Simulation summary

Nb replacing Zr (NbZr) in ZrInSeS (R3m, no. 160) (1 in 7) was studied in GGA-PBEsol, where its a equals 3.561 Å, its lattice parameter c equals 24.35 Å, its average distance from the dopant site to its 6 nearest neighbors equals 2.579 Å and its per-atom volume change ΔV/V0 equals -1.392 %. P replacing O (P_O) (next to 1 V) in alpha-Sr₂VO₄ (1 in 20) was studied in r2SCAN meta-GGA, where its a equals 3.841 Å, its lattice parameter c equals 12.89 Å, its average distance from the impurity site to its closest neighbour equals 2.227 Å and its per-atom volume change ΔV/V0 equals 3.972 %. Cl substituting for S (site 1 of 2) in Ag2In2S3Se (C2) (1 in 12) was studied in r2SCAN meta-GGA, where its a equals 13.06 Å, its lattice parameter b equals 5.923 Å, its lattice parameter c equals 6.034 Å, its average distance from the dopant site to its 4 nearest neighbors equals 2.886 Å and its per-atom volume change ΔV/V0 equals 2.147 %. Within r2SCAN meta-GGA, CuAl₂O₄ (Fd-3m, no. 227) is found to have an a of 8.072 Å. Measurements on it find a = 8.083 Å (X-ray diffraction). Ti substituting for Al (site 2 of 3) in In2Ga3Al3P8 (Pm) (1 in 6) was studied in r2SCAN meta-GGA, where its a equals 6.846 Å, its lattice parameter b equals 3.954 Å, its lattice parameter c equals 13.11 Å, its average distance from the dopant site to its 4 nearest neighbors equals 2.443 Å and its per-atom volume change ΔV/V0 equals 0.780 %. Sn replacing In (SnIn) (site 2 of 6) in In₆Al₂P₇Sb (R3m, no. 160) (1 in 18) was studied in r2SCAN meta-GGA, where its a equals 4.158 Å, its lattice parameter c equals 81.87 Å, its average distance from the dopant site to its 4 nearest neighbors equals 2.570 Å and its per-atom volume change ΔV/V0 equals 0.349 %. Within r2SCAN meta-GGA, S substituting for C in tetragonal YC2 (I4/mmm) (10% S) is found to have an a of 3.758 Å, a lattice parameter c of 6.298 Å, an average distance from the impurity site to its closest neighbour of 1.743 Å and a per-atom volume change ΔV/V0 of 6.288 %. Within HSE06 hybrid DFT, Al replacing vanadium (Al_V) in orthorhombic InVO₄ (1 in 6) is found to have an a of 5.708 Å, a lattice parameter b of 8.599 Å, a lattice parameter c of 6.640 Å, an average distance from the dopant site to its 4 nearest neighbors of 1.765 Å and a per-atom volume change ΔV/V0 of -0.291 %.